Computed values

At the r2SCAN level, V$_{3}$Fe$_{2}$CoO$_{8}$ in R$\bar{3}$m, rhombohedral shows a mean atomic volume of 10 Å³ per atom. According to r2SCAN, FeH$_{3}$ in Pm$\bar{3}$m, cubic has a formation energy per atom of 0.4 eV/atom. At the PBE level, Ir$_{5}$ZrTe$_{2}$ in I4/mmm, tetragonal shows a magnetic moment per atom of 0.0 μB per atom. According to r2SCAN, RuFe$_{2}$V in P4mm, tetragonal has a magnetic moment per atom of 1.2 μB per atom. At the r2SCAN+rVV10 level, Li2BeGeO4 in Pc shows a calculated electronic band gap of 5.4 eV. According to r2SCAN, Cd$_{2}$CN$_{2}$F$_{2}$ in C2/m, monoclinic has a mean atomic volume of 15 Å³ per atom. At the r2SCAN+rVV10 level, FeI$_{2}$ in P4$_{2}$/nmc, tetragonal shows a site magnetic moment (max.) of 3.39 Bohr magnetons, a saturation magnetization of 0.00 T and an energy change from FM to the most stable non-FM ordering of -39 meV per magnetic atom. As measured, FeI2 (P-3m1) has an ordered moment of 3.7 μB (for Fe). At the r2SCAN level, Ag$_{2}$RbF$_{5}$ in Cmmm, orthorhombic shows a volumetric mass density of 5.11 g/cc, an E$_{hull}$ (compound itself excluded from the hull) of 80 meV/atom and a cohesive energy of 3.07 eV/atom. According to r2SCAN, TaFeMn$_{2}$O$_{6}$ in P1, triclinic has a site magnetic moment (max.) of 4.03 Bohr magnetons, a saturation magnetization of 0.53 T and an energy change from FM to the most stable non-FM ordering of -141 meV per magnetic atom. According to HSE06, LaScN2 in P63/mmc has a mean atomic volume of 14 Å³ per atom. According to r2SCAN, Zr$_{3}$Ca$_{2}$O$_{8}$ in R$\bar{3}$m, rhombohedral has a calculated lowest direct bandgap of 4.51 eV. At the r2SCAN level, CsNbCl3 in P63/mmc shows a site magnetic moment (max.) of 1.55 Bohr magnetons and a saturation magnetization of 0.00 T. At the r2SCAN+rVV10 level, Sr$_{2}$IBrF$_{2}$ in P4mm, tetragonal shows a volumetric mass density of 4.88 g/cc, an E$_{hull}$ (compound itself excluded from the hull) of 7 meV/atom and a cohesive energy of 4.73 eV/atom. According to HSE06, PtCs$_{2}$I$_{2}$Cl$_{4}$ in I4/mmm, tetragonal has a calculated electronic band gap of 1.5 eV. At the r2SCAN+rVV10 level, ordered CsBa$_{0.5}$Sr$_{0.5}$Sb in P4/nmm, tetragonal shows a formation energy per atom of -1.0 eV/atom. According to r2SCAN, NiBaC$_{2}$ in I$\bar{4}$m2, tetragonal has a formation energy per atom of -0.1 eV/atom.